Simulation summary

Compound, Symmetry, System, observed, Functional, Remark, Calculated VBM–CBM gap [eV]
Lu₂O₂Se (lutetium oxyselenide), P3̄m1, using the Y₂O₂Se cell parameters, -, r²SCAN+rVV10, -, 2.25
RuBaAs, P4/nmm, biaxially strained by -1% in the (001) plane, -, PBEsol, -, 0.00
CuGePS, R3m, using the CuGePSe cell parameters, -, HSEsol, doubtful, 0.35
GeTe₂ (germanium ditelluride), Pbcn, -, "GeTe2 (phase not stated): optical gap = 0.82 eV (film, annealed at 100 °C, partly crystallised, Tauc plot)", PBEsol, -, 0.00
Pd₃Cs₂Se₄, Fmmm, -, -, r²SCAN50, -, 4.23
Cd₃MgS₄, P4̄3m, -, -, B3PW91, -, 2.99
ScGaZnO4, R3m, on the lattice of InGaZnO4, -, DSH, -, 5.38
Mn3ZnC, Pm-3m, -1.2% biaxial strain in the (110) plane, -, HSE06, -, 0.00
Ga₃BP₃Sb, Amm2, -, -, HSEsol+SOC, -, 1.37
Be₇CdS₅Se₃, P3m1, biaxially strained by +1.5% in the (0001) plane, -, LDA, -, 1.95
TaNb₂VC₄, Pmmm, -, -, LDA, -, 0.00
Co₂AgTa, P4/mmm, -, -, HSE06, -, 0.00
mohite (dicopper tin trisulfide), -, under uniaxial strain of -1% in the [001] direction, -, HSE06, -, 0.54
SiGeO₄, P1, biaxially strained by +0.5% in the (100) plane, -, r²SCANh, -, 6.12
Sr₂Se₃, I4₁md, under 4 GPa pressure, -, LDA, -, 0.00
CuNbB, P6̄2m, -, -, WC, -, 0.00
B2 GaCo, Pm3̄m, biaxially strained by +1% in the (111) plane, -, LDA, -, 0.00
AlPd₂LaMg, I4̄m2, -, -, HSEsol, -, 0.00
SnZrSSe₃, Cm, -, -, HSE06+D3(BJ), -, 1.13
AlInSb2, P-4m2, -, -, HSE06, -, 1.21
Ag3PS4, Pmn21, -, "band gap = 2.43 eV (powder, diffuse reflectance)", HSE06, -, 2.21
rhombohedral tungsten disulfide, -, under uniaxial strain of +1% in the [112̄0] direction, "unstrained WS2 (3R, R3m): optical gap = 2.07 eV", HSE06+D3(BJ), -, 1.53
WNi2Cu, P4/mmm, -, -, r²SCAN-L, -, 0.00
Sc4S, R-3m, at 1 GPa, -, HSE06, -, 0.00
TaHfN, P3m1, -, -, HSE06, -, 0.00
Ti₃HfCN₃, Pm3̄m, -, -, LDA, -, 0.00
Nb5W3, R32, -, -, PBEsol, -, 0.00
Pt₂BaBAs, I4mm, -, -, r²SCAN+D3(BJ), -, 0.00
KRb2Nb3O9, P3m1, -, -, evGW0@r²SCAN, -, 4.25
SnHgCuAgSe₄, I4̄, using the AgCuHgGeSe₄ cell parameters, -, r2SCAN, -, 0.00
Sn₂ZrHf₃, P4̄m2, biaxially strained by -1.5% in the (001) plane, -, HSE06, -, 0.00
2H-YCuO2, P63/mmc, -0.5% biaxial strain in the (0001) plane, unstrained YCuO2 (phase not stated): optical gap = 3.5 eV, BLYP, -, 2.71